DFT results

LaGa2 [P6/mmm]; OFR2; volume: 23.2 Å³ per atom; vs lab value: volume = 23.71 Å³/atom (diffraction)
cubic cesium tetrahydridoborate [F4̄3m]; GGA-PBEsol; volume: 15.7 Å³ per atom
monoclinic ordered Ga₁.₅Al₀.₅NP [Cm], -0.75% uniaxial strain parallel to [010]; r²SCAN; volume: 15.2 Å³ per atom
hexagonal Ag₃Pd₂La [P6/mmm]; HSE03+SOC; volume: 20.1 Å³ per atom
cubic ordered Al₀.₂₅In₀.₇₅N [P4̄3m]; r²SCAN; volume: 14.1 Å³ per atom
TiIr2Ga [P4/mmm]; PET-OMat-S (machine-learned potential); volume: 14.7 Å³ per atom
rhombohedral SnCu₂Au₃ [R32]; HSEsol+SOC; volume: 17.6 Å³ per atom
hexagonal InAuTi [P6₃/mmc]; r2SCAN+rVV10; volume: 18.2 Å³ per atom